Computed values

scheelite strontium tungstate [I41/a, no. 88] was studied in DFT-PBEsol, where its elastic constant C44 equals 31.15 GPa, its Poisson's ratio ν_H in the Hill approximation equals 0.306, its longitudinal wave speed c_L in a polycrystal equals 4.220 km/s, its polycrystalline shear wave velocity equals 2.230 km/s and its Debye temperature derived from elastic moduli equals 304.5 K.

As substituting for Se in Zn7S4Se3 [R3] (1 in 6) was studied in DFT-r2SCAN, where its ΔE_sub equals 2.44 eV.

Al6Cu3Rh [P3m1, no. 156] was studied in HISS, where its density of states within about 0.4 eV of the Fermi energy equals 0.145 states/eV per atom.

Within CHGNet 0.3.0 (machine-learned potential), ZnNiLa2O6 (11-20) [R-3, no. 148] (8.2 Å film) is found to have an E_surf of 0.66 J m⁻².

NiAs-type titanium monoselenide (11-20) (6.7 Å film) was studied in DFT-HSE06, where its WF equals 3.94 eV.

Pd3Ta2 (110) [I4/mmm, no. 139] (7.9 Å film) was studied in DFT-PBEsol, where its E_surf equals 2.48 J m⁻².

CuPS3 [P42/mnm] was studied in HSEsol, where its calculated maximum bandgap in the neighbourhood of the Fermi energy equals 2.260 eV and its calculated energy separation between the highest filled and lowest empty states equals 2.260 eV. In the lab, it shows a band gap of 2.2 eV (298 K, UV-vis diffuse reflectance).

Within DFT-HSE06, the (0001) surface of MoGe2 [P6222] (13.5 Å film) is found to have a calculated band-gap energy of 0.00 eV. Experiment gives bulk MoGe2 (phase not stated) a band gap of 0 eV (metallic, no gap).

Within DFT-PBEsol, CsAgRuBr3Cl3 [P1] is found to have an enthalpy of formation of -0.81 eV/atom.

BiSn2Ba5 [Fmmm, no. 69] was studied in DFT-r2SCAN, where its unit-cell edge length a equals 13.02 Å, its unit cell dimension b equals 13.02 Å and its c equals 16.56 Å.

Within HSEsol, VTiO4 (110) [C2221, no. 20] (4.6 Å film) is found to have a magnetic moment of 0.17 μ_B/atom.

The (110) surface of KBaSb [F-43m] (11.5 Å film) was studied in HISS, where its calculated band-gap energy equals 1.44 eV.

YGe (001) [I41/amd, no. 141] (10.6 Å film) was studied in PET-MAD-S 1.6 (machine-learned potential), where its E_surf equals 1.02 J m⁻².

Within rMS-RPBEl, Co2FeMnAs2 [Pmc21, no. 26] (remark: doubtful: it includes the strain energy of another functional's geometry) is found to have an enthalpy of formation of -0.26 eV/atom.

Within MVS, the (10-10) surface of ScAl2 [P63/mmc] (9.2 Å film) is found to have a WF of 3.76 eV.

A neutral Cd-on-Te antisite (Cd_Te) (site 3 of 3) in HgCdSTe [P3m1, no. 156] (36-atom cell) was studied in HSE03, where its calculated maximum bandgap in the neighbourhood of the Fermi energy equals 0.285 eV, its calculated energy separation between the highest filled and lowest empty states equals 0.285 eV, its total spin moment per cell equals 0.000 μB and its maximum local spin moment equals 0.000 μB.

Within MACE-MPA-0 (machine-learned potential), Al2Ta2Hf [P4/mbm, no. 127] is found to have an elastic constant C44 of 118.5 GPa, a Poisson's ratio ν_H in the Hill approximation of 0.304, a longitudinal wave speed c_L in a polycrystal of 5.065 km/s, a polycrystalline shear wave velocity of 2.689 km/s and a Debye temperature derived from elastic moduli of 343.9 K.

Within optPBE-vdW, NbHf4C2N3 (110) [I4mm, no. 107] (9.0 Å film) is found to have a density of states within about 0.2 eV of the Fermi energy of 0.312 states/eV per atom.

Within SOGGA, a neutral Ti-on-Ag antisite (Ti_Ag) (site 2 of 2) in TiAg2K2Se4 [C222, no. 21] (36-atom cell, from the pure elements) (remark: doubtful: it includes the strain energy of another functional's geometry) is found to have a defect formation enthalpy ΔH_f of -0.37 eV.

Within MACE-MPA-0 (machine-learned potential), a neutral Sc-on-La antisite (Sc_La) (site 2 of 2) in ScLa3O6 [Amm2, no. 38] (30-atom cell, from the pure elements) is found to have a defect formation enthalpy ΔH_f of 0.78 eV.

A neutral missing Se atom (v_Se) (3-fold site) in Rh6LaSe8 [R-3, no. 148] (30-atom cell, from the pure elements) was studied in r2SCAN-L (remark: doubtful: it includes the strain energy of another functional's geometry), where its defect formation enthalpy ΔH_f equals 1.95 eV.

Within BEEF-vdW, a Sn-for-Zn substitution (Sn_Zn) in ZnCu6Pt [P4/mmm, no. 123] (1 in 4) is found to have a density of states within about 0.4 eV of the Fermi energy of 0.290 states/eV per atom.

Cr3Si-type PtMo3 was studied in PBEsol+DMFT, where its maximum long-time d-shell magnetic moment in the paramagnetic phase equals 0.124 μB and its maximum instantaneous local moment of a d shell equals 1.780 μB.

Ta2TiTe4 (110) [C2/m, no. 12] (10.4 Å film) was studied in DFT-r2SCAN (remark: doubtful: it includes the strain energy of another functional's geometry), where its E_surf equals 0.61 J m⁻².